Simulation summary

| Formula | Space group | Method | Bulk modulus [GPa] | measured |
|---|---|---|---|---|
| manganese monosilicide | P21/c | r²SCAN | 183 | MnSi (P213): bulk modulus 164 GPa |